Benchmark for BaErAgS3 (C2/m)

Volume: calculated: DFT-r2SCAN 24.42 Å³/atom; r²SCANh 24.39 Å³/atom; DFT-HSE06 24.43 Å³/atom; DFT-PBE 24.66 Å³/atom | experiment: 24.02 Å³/atom (diffraction)